Computed values

ZrPtS4 (C2/m), +1.6% uniaxial strain along [001], other dimensions held
functional: optB88-vdW
hole effective mass (harmonic mean over directions): 0.816 m₀

MoPt2-type VNi$_{2}$
functional: PET-OMat-S (machine-learned potential)
mean atomic volume: 11.4 Å^3/atom
expt.: volume 11.57 Å³/atom (diffraction)

trigonal PbGeBr$_{6}$ (P312)
functional: r2SCAN+D3(BJ)
frequency of the lowest Γ-point optical mode (negative values denote imaginary frequencies): -26.48 cm^-1

Sr2SiCO6 (R32), +1% biaxial strain in the (0001) plane
functional: PBE
lattice strain Δd/d$_{0}$ of the (0001) planes: -1.330 %

ZnTe
functional: PBE
theoretical band gap: 1.12 eV
expt.: band gap 2.26 eV (298 K)

tetragonal MgNiH$_{2}$ (P4/mmm), +3% biaxial strain parallel to (001)
functional: PET-OMAD-S (machine-learned potential)
strain energy: 8.550 meV per atom
mean in-plane stress σ$_{∥}$ (positive = tensile): 5.044 GPa

face-centered cubic Hf
functional: LAK
theoretical band gap: 0.00 eV
expt.: Hf (phase not stated): band gap 0 eV (a metal, no gap)

cubic Ba$_{2}$ZrSnO$_{6}$ (Fm$\bar{3}$m), applied [001]–[110] shear of +1.2%
functional: rigid-ion Morse (force field)
strain energy: 0.583 meV per atom
tangential stress: 1.080 GPa

TiW (Cmmm), +3% uniaxial strain along [010]
functional: r2SCAN
remark: without LO-TO splitting
top zone-centre optical mode: 237 cm^-1

rhombohedral LiOs$_{2}$AgO$_{6}$ (R32)
functional: PBEsol
mean atomic volume: 10.6 Å^3/atom

orthorhombic YSc$_{2}$InN$_{4}$ (Pmm2)
functional: PBEsol
conduction-band effective mass: 0.26 m₀

B2 RuAl (Pm-3m), -1.5% uniaxial strain along [001]
functional: PBEsol
theoretical band gap: 0.00 eV
expt.: unstrained RuAl (Pm-3m): band gap 0 eV (metallic, no gap)

monoclinic ScInN$_{2}$ (C2/m), -1.6% biaxial strain parallel to (001)
functional: PBEsol
largest Sc–ligand distance in the first coordination shell: 2.304 angstrom
lattice strain Δd/d$_{0}$ of the (001) planes: 1.040 %

TiBr$_{2}$, 2D sheet, +2.4% uniaxial strain along the shortest lattice vector
functional: PBEsol
electron affinity (EA): 4.10 eV

WMoSSe3 (P3m1)
functional: LDA
mean atomic volume: 18.9 Å^3/atom

rhombohedral Ni$_{3}$B (R$\bar{3}$c)
functional: SevenNet-0 (machine-learned potential)
remark: without LO-TO splitting
top zone-centre optical mode: 598 cm^-1

rhombohedral Zn$_{2}$SSe (R3m)
functional: PBEsol
ρ: 4.827 g/cm³
average nearest-neighbor distance: 2.350 angstrom
lattice parameter a: 3.888 angstrom
cell length c: 19.07 angstrom
shortest interatomic distance involving Zn: 2.317 angstrom

YScN2 (C2/m), R-3m order
functional: WC
theoretical band gap: 0.00 eV

rhombohedral LuWAs$_{3}$ (R$\bar{3}$c), pressurized to 4 GPa
functional: PBEsol
electronic DOS in a window of about ±0.2 eV centered on the Fermi energy: 0.638 states/eV per atom

ZrTi3O8 (P-4m2), -3.6% biaxial strain in the (110) plane, other dimensions held
functional: GFN1-xTB (tight binding)
strain energy: 26.64 meV per atom
mean in-plane stress σ$_{∥}$ (positive = tensile): -11.73 GPa

hexagonal LaH3O3 (P63/m)
functional: PBE
conduction-band effective mass: 0.58 m₀

rhombohedral Cd$_{3}$Mg$_{2}$S$_{5}$ (R3m)
functional: PBE+SOC
theoretical band gap: 1.73 eV

Y2Sc3GaN6 (C2/m)
functional: r2SCAN
formation enthalpy: -1.69 eV per atom

wurtzite ZnS (P6$_{3}$mc), from an initial WZ structure
functional: PBEsol
mean atomic volume: 19.2 Å^3/atom
expt.: volume 19.81 Å³/atom (diffraction)

rock-salt RbF (Fm-3m)
functional: HSE06@PBE
theoretical band gap: 7.82 eV
expt.: band gap 10.3 eV

rhombohedral InAlS$_{3}$ (R$\bar{3}$)
functional: PBEsol
theoretical band gap: 1.46 eV

AlInGa2O6 (P-3m1), +1% biaxial strain in the (0001) plane, other dimensions held
functional: PBEsol+D3
remark: doubtful
hole effective mass (harmonic mean over directions): 1.865 m₀

L10 NiCu
functional: PBEsol
remark: doubtful
electronic DOS in a window of about ±0.2 eV centered on the Fermi energy: 1.145 states/eV per atom

hexagonal Nb$_{5}$MoN$_{6}$ (P$\bar{6}$m2)
functional: r2SCAN
electronic DOS in a window of about ±0.4 eV centered on the Fermi energy: 0.173 states/eV per atom

cinnabar-type CdTe
functional: r2SCAN
bulk modulus B: 46 GPa
expt.: CdTe (zincblende, F-43m): bulk modulus 42 GPa (powder, high-pressure XRD)

monoclinic Ag$_{5}$CuSn$_{2}$ (Pm), +1% [001] uniaxial strain
functional: RPBE
electronic DOS in a window of about ±0.2 eV centered on the Fermi energy: 0.252 states/eV per atom

Al2PSb (P4/mmm), at 1.5 GPa
functional: r2SCAN+D3(BJ)
mean atomic volume: 19.3 Å^3/atom